Simulation summary

- CsRb3F2Br2 in I4/mmm: GGA-PBE ρ_calc 3.308 g/cc, avg. NN distance rNN 3.292 Å, cell parameter a 6.583 Å, c-axis lattice parameter 13.61 Å, mean distance d_avg of the 6 nearest atoms from the F site 3.328 Å
- GaInPSb in P3m1, trigonal: GGA-PBE ρ_calc 4.974 g/cc, avg. NN distance rNN 2.518 Å, cell parameter a 4.289 Å, c-axis lattice parameter 7.066 Å, mean distance d_avg of the 4 nearest atoms from the P site 2.561 Å
- GaN2Sc in R-3m, rhombohedral: GGA-PBE ρ_calc 5.554 g/cc, avg. NN distance rNN 2.190 Å, cell parameter a 3.128 Å, c-axis lattice parameter 30.21 Å, mean distance d_avg of the 6 nearest atoms from the Ga site 2.175 Å
- Al5As2N3 in I-4m2, tetragonal: GGA-PBEsol ρ_calc 3.768 g/cc, avg. NN distance rNN 2.035 Å, cell parameter a 3.403 Å, c-axis lattice parameter 24.87 Å, mean distance d_avg of the 4 nearest atoms from the N site 1.950 Å
- PbMg4S5 in I4/mmm: GGA-PBEsol ρ_calc 3.965 g/cc, avg. NN distance rNN 2.565 Å, cell parameter a 3.836 Å, c-axis lattice parameter 26.45 Å, mean distance d_avg of the 6 nearest atoms from the Mg site 2.673 Å
- AgZn in R-3m, rhombohedral: GGA-PBEsol ρ_calc 9.365 g/cc, avg. NN distance rNN 2.753 Å, cell parameter a 2.829 Å, c-axis lattice parameter 13.30 Å, minimum nearest-neighbour distance for Ag 2.753 Å
- Os2RbSe6 in Fd-3m, cubic: GGA-PBEsol ρ_calc 6.482 g/cc, avg. NN distance rNN 2.576 Å, cell parameter a 12.44 Å, mean distance d_avg of the 2 nearest atoms from the Se site 2.450 Å
- ReS2Se2W in P3m1, trigonal: PBE+D3(BJ) ρ_calc 8.967 g/cc, avg. NN distance rNN 2.443 Å, cell parameter a 3.187 Å, c-axis lattice parameter 12.47 Å, mean distance d_avg of the 6 nearest atoms from the W site 2.469 Å
- Bi3Br3Sb4 in C2/m, monoclinic: GGA-PBE ρ_calc 6.412 g/cc, avg. NN distance rNN 2.969 Å, cell parameter a 23.85 Å, unit-cell edge length b 4.033 Å, c-axis lattice parameter 7.558 Å, β angle of the conventional unit cell 105.3 deg
- In3Sb in Fm-3m: GGA-PBEsol ρ_calc 7.423 g/cc, avg. NN distance rNN 3.236 Å, cell parameter a 7.472 Å, mean distance d_avg of the 8 nearest atoms from the In site 3.236 Å
- HgMgPbSe3 in P-6, hexagonal: GGA-PBE ρ_calc 6.749 g/cc, avg. NN distance rNN 2.829 Å, cell parameter a 7.293 Å, c-axis lattice parameter 3.573 Å, mean distance d_avg of the 6 nearest atoms from the Mg site 2.777 Å
- NbSiC2 in P63mc: GGA-PBEsol ρ_calc 4.963 g/cc, avg. NN distance rNN 1.953 Å, cell parameter a 3.182 Å, c-axis lattice parameter 11.06 Å, mean distance d_avg of the 4 nearest atoms from the Nb site 2.071 Å
- O4TaTi in Cmmm, orthorhombic: GGA-PBEsol ρ_calc 7.311 g/cc, avg. NN distance rNN 1.996 Å, cell parameter a 6.614 Å, unit-cell edge length b 6.744 Å, c-axis lattice parameter 2.982 Å, mean distance d_avg of the 6 nearest atoms from the Ta site 2.011 Å
- MgLaScO4 in I4mm: r²SCAN ρ_calc 5.265 g/cc, avg. NN distance rNN 1.982 Å, cell parameter a 3.809 Å, c-axis lattice parameter 11.83 Å, mean distance d_avg of the 5 nearest atoms from the Sc site 2.313 Å
- rock-salt iron mononitride: GGA-PBE (remark: not the ground state; doubtful) ρ_calc 7.029 g/cc, avg. NN distance rNN 2.021 Å, cell parameter a 4.041 Å, mean distance d_avg of the 6 nearest atoms from the Fe site 2.021 Å
- Cr3Si-type triniobium aluminide, +1% uniaxial strain along [110]: GGA-PBE (remark: doubtful: the cells may differ in a second way, such as a distortion that only some of them made, so their differences needn't come from the stated change) ρ_calc 7.250 g/cc, avg. NN distance rNN 2.665 Å, d_min(Nb–first shell) 2.591 Å, largest Nb–ligand distance in the first coordination shell 3.246 Å, mean transverse normal strain -0.492 %; vs observed: unstrained Nb3Al (Pm-3n): density 7.272 g/cm³ (X-ray)
- InGaTe2H2 in Pmm2: GGA-PBEsol ρ_calc 6.468 g/cc, avg. NN distance rNN 2.265 Å, cell parameter a 3.213 Å, unit-cell edge length b 4.220 Å, c-axis lattice parameter 8.364 Å, mean distance d_avg of the 2 nearest atoms from the In site 1.901 Å
- defect chalcopyrite Al2CdTe4: LDA ρ_calc 5.206 g/cc, avg. NN distance rNN 2.644 Å, cell parameter a 6.068 Å, c-axis lattice parameter 11.73 Å, mean distance d_avg of the 4 nearest atoms from the Al site 2.623 Å; vs observed: density 5.1 g/cm³ (defect chalcopyrite, structure uncertain), a = 6.011, c = 12.21 Å (defect chalcopyrite, 298 K, structure uncertain)
- L21 GeMnRu2: GGA-PBE ρ_calc 10.14 g/cc, avg. NN distance rNN 2.598 Å, cell parameter a 6.000 Å, mean distance d_avg of the 8 nearest atoms from the Ru site 2.598 Å; vs observed: a = 5.985 Å (L21, 298 K)
- stannite-type Ag2FeS4Sn: GGA-PBEsol ρ_calc 4.904 g/cc, avg. NN distance rNN 2.347 Å, cell parameter a 5.506 Å, c-axis lattice parameter 11.58 Å, mean distance d_avg of the 4 nearest atoms from the Fe site 2.264 Å; vs observed: density 4.77 g/cm³ (hocartite, calculated for ideal formula, X-ray cell), a = 5.74, c = 10.96 Å (hocartite, natural, some Zn on Fe site)
- PbSnSe3 in R3m: rev-vdW-DF2 ρ_calc 6.865 g/cc, avg. NN distance rNN 2.815 Å, cell parameter a 4.039 Å, c-axis lattice parameter 28.91 Å, mean distance d_avg of the 6 nearest atoms from the Sn site 2.815 Å
- RuNb3O8 in R-3: GGA-PBEsol ρ_calc 6.822 g/cc, avg. NN distance rNN 2.029 Å, cell parameter a 7.071 Å, c-axis lattice parameter 8.565 Å, mean distance d_avg of the 6 nearest atoms from the Nb site 2.032 Å
- Li4GeSiSe6 in Cm: GGA-PBE ρ_calc 3.467 g/cc, avg. NN distance rNN 2.388 Å, cell parameter a 7.184 Å, unit-cell edge length b 12.35 Å, c-axis lattice parameter 6.505 Å, β angle of the conventional unit cell 90.36 deg
- O4SiSn in F-43m, cubic: GGA-PBEsol ρ_calc 2.603 g/cc, avg. NN distance rNN 1.664 Å, cell parameter a 8.132 Å, mean distance d_avg of the 4 nearest atoms from the Sn site 1.906 Å
- Al2Si2Y in P-3m1, trigonal: GGA-PBEsol ρ_calc 3.368 g/cc, avg. NN distance rNN 2.581 Å, cell parameter a 4.177 Å, c-axis lattice parameter 6.495 Å, mean distance d_avg of the 6 nearest atoms from the Y site 2.934 Å; vs observed: a = 4.195, c = 6.581 Å (powder, X-ray diffraction)
- silver(I) chloride in F-43m, cubic: GGA-PBEsol ρ_calc 4.676 g/cc, avg. NN distance rNN 2.547 Å, cell parameter a 5.883 Å, minimum nearest-neighbour distance for Ag 2.547 Å; vs observed: AgCl (chlorargyrite, rock salt, Fm-3m): density 5.571 g/cm³ (299 K, X-ray diffraction)
- OPTa in P2_1/c, monoclinic: r²SCAN ρ_calc 8.754 g/cc, avg. NN distance rNN 2.155 Å, cell parameter a 5.840 Å, unit-cell edge length b 5.643 Å, c-axis lattice parameter 5.303 Å, β angle of the conventional unit cell 98.32 deg
- Cd3Pb3Y2 in P-6m2, hexagonal: GGA-PBEsol ρ_calc 8.638 g/cc, avg. NN distance rNN 3.055 Å, cell parameter a 5.090 Å, c-axis lattice parameter 9.737 Å, average distance from the Pb site to its first coordination shell 3.317 Å
- Al2CS in R-3m: GGA-PBEsol ρ_calc 3.397 g/cc, avg. NN distance rNN 2.206 Å, cell parameter a 3.185 Å, c-axis lattice parameter 16.36 Å, mean distance d_avg of the 3 nearest atoms from the Al site 2.107 Å
- B2 NiGa in Pm-3m: GGA-PBEsol ρ_calc 8.990 g/cc, avg. NN distance rNN 2.488 Å, cell parameter a 2.873 Å, mean distance d_avg of the 8 nearest atoms from the Ga site 2.488 Å; vs observed: a = 2.887 Å
- double perovskite Ba2CaMoO6, -1.5% biaxial strain in the (001) plane: GGA-PBE ρ_calc 5.689 g/cc, avg. NN distance rNN 2.163 Å, d_min(Ba–first shell) 2.950 Å, largest Ba–ligand distance in the first coordination shell 2.985 Å, relative change in the (001) interplanar spacing 0.861 %
- Si8Ti4VZr3 in Pmm2, orthorhombic: GGA-PBE ρ_calc 4.817 g/cc, avg. NN distance rNN 2.608 Å, cell parameter a 3.720 Å, unit-cell edge length b 7.443 Å, c-axis lattice parameter 9.223 Å, mean distance d_avg of the 12 nearest atoms from the V site 2.786 Å